First-principles data

Q: What does PET-OMat-S (machine-learned potential) give for AlInGa4N6 (Cmm2) (remark: doubtful: it includes the strain energy of another functional's geometry)?
A: The formation energy is -0.17 eV atom⁻¹.

Q: What does PET-OMat-S (machine-learned potential) give for ordered W0.75Mo0.25 (Cmmm)?
A: The formation energy is 0.00 eV atom⁻¹.

Q: What does r2SCAN give for SrRuO3 (I4/mcm) (remark: doubtful: it includes the strain energy of another functional's geometry)?
A: The formation energy is -2.04 eV atom⁻¹.

Task: estimate the PET-OMat-S+D3(BJ) (machine-learned potential) result for a freestanding sheet of BiSb3Se3Te3 (Cm) (layer number N = 1).
Answer: formation energy -0.18 eV atom⁻¹

Task: estimate the r²SCAN+D3(BJ) result for a freestanding sheet of ordered In0.5Ga0.5S (P3m1) (layer number N = 1) (remark: doubtful: it includes the strain energy of another functional's geometry).
Answer: formation energy -0.70 eV atom⁻¹

Q: What does r2SCAN give for La2YScO6 (Pm) (remark: doubtful: it includes the strain energy of another functional's geometry)?
A: The formation energy is -3.75 eV atom⁻¹.

Q: What does PET-OMat-S (machine-learned potential) give for YFeNiSi2 (I-4m2)?
A: The formation energy is -0.77 eV atom⁻¹.

Task: estimate the PET-OMat-S+D3(BJ) (machine-learned potential) result for defect chalcopyrite CdAl2Te4 (I-4).
Answer: formation energy -0.40 eV atom⁻¹

Task: estimate the PBE+D3 result for Zn4Sn2SiGeN8 (P1) (remark: doubtful: it includes the strain energy of another functional's geometry).
Answer: formation energy -0.24 eV atom⁻¹

In experiments on PtSi (Pnma), the formation enthalpy is -120 kJ/mol (298.15 K).
Q: What does PBE give for MnP-type platinum silicide?
A: The formation energy is -0.67 eV atom⁻¹.

Task: estimate the PBE+D3(BJ) result for LaCuOS (P4/nmm) (remark: doubtful: it includes the strain energy of another functional's geometry).
Answer: formation energy -2.11 eV atom⁻¹

Task: estimate the PET-OMAD-S (machine-learned potential) result for ordered Zn0.75Cd0.25Te (Pm-3m).
Answer: formation energy -0.17 eV atom⁻¹

Task: estimate the PBEsol result for MgCdSn2Si4O12 (C2).
Answer: formation energy -2.37 eV atom⁻¹

As measured, CuInTe2 (I-42d) has a formation enthalpy of -107.1 kJ/mol.
Task: estimate the SevenNet-l3i5 (machine-learned potential) result for CuInTe2 (copper indium telluride) (I-42d).
Answer: formation energy -0.29 eV atom⁻¹

Q: What does PBE give for Mg4Ti2SiGeO12 (R3)?
A: The formation energy is -2.64 eV atom⁻¹.

Q: What does PBE+D3 give for a freestanding sheet of ordered Sb2Se0.5S2.5?
A: The formation energy is -0.21 eV atom⁻¹.

Q: What does WC give for WMoC (P3m1) (remark: doubtful: it includes the strain energy of another functional's geometry)?
A: The formation energy is -0.10 eV atom⁻¹.

Q: What does LDA give for In3P2As (P3m1) (remark: doubtful: it includes the strain energy of another functional's geometry)?
A: The formation energy is -0.21 eV atom⁻¹.

Task: estimate the SevenNet-l3i5 (machine-learned potential) result for a freestanding sheet of gamma-indium monoselenide (R3m) (layer number N = 1) (remark: doubtful: it includes the strain energy of another functional's geometry).
Answer: formation energy -0.53 eV atom⁻¹

Task: estimate the r²SCAN+D3(BJ) result for CsRbLiInCl6 (F-43m).
Answer: formation energy -2.01 eV atom⁻¹

In experiments on SrTiO3 (Pm-3m), the formation enthalpy is -1680.7 kJ/mol (298 K).
Q: What does WC give for antiferrodistortive STO (remark: doubtful: it includes the strain energy of another functional's geometry)?
A: The formation energy is -3.27 eV atom⁻¹.

Measurements on FeB (Pnma) find a formation enthalpy of -71.2 kJ/mol (powder, 298 K).
Q: What does r2SCAN give for β-iron monoboride (remark: doubtful: it includes the strain energy of another functional's geometry)?
A: The formation energy is -0.22 eV atom⁻¹.

Task: estimate the r2SCAN result for a freestanding sheet of BiGaS3 (remark: doubtful: it includes the strain energy of another functional's geometry).
Answer: formation energy -0.49 eV atom⁻¹

Q: What does r2SCAN give for CaPbHfTiO6 (Pm) (remark: doubtful: it includes the strain energy of another functional's geometry)?
A: The formation energy is -3.12 eV atom⁻¹.

Task: estimate the r2SCAN result for Sn3CGe2 (P3m1).
Answer: formation energy 0.48 eV atom⁻¹

Q: What does r2SCAN give for ordered W0.6Mo0.4 (Fmmm)?
A: The formation energy is 0.00 eV atom⁻¹.

Q: What does PBEsol give for HfMoN2 (P-6m2)?
A: The formation energy is -1.13 eV atom⁻¹.

Task: estimate the PET-MAD-S 1.6 (machine-learned potential) result for Rh3Te4 (C2/m).
Answer: formation energy -0.44 eV atom⁻¹

Q: What does SevenNet-0 (machine-learned potential) give for wolframite-type ScNbO4 (P2/c)?
A: The formation energy is -3.05 eV atom⁻¹.

Experiment gives Bi2O2Se (I4/mmm) a formation enthalpy of -438 kJ/mol, or -0.907 eV per atom (give or take 0.035, at 298 K, from decomposition pressures).
Q: What does PBE give for Bi2O2Se (I4/mmm)?
A: The formation energy is -0.95 eV atom⁻¹.

Q: What does LDA give for a freestanding sheet of HfSn2Se6 (remark: doubtful: it includes the strain energy of another functional's geometry)?
A: The formation energy is -0.57 eV atom⁻¹.

Task: estimate the PBEsol result for CrMo3C2N2 (P-6m2).
Answer: formation energy -0.37 eV atom⁻¹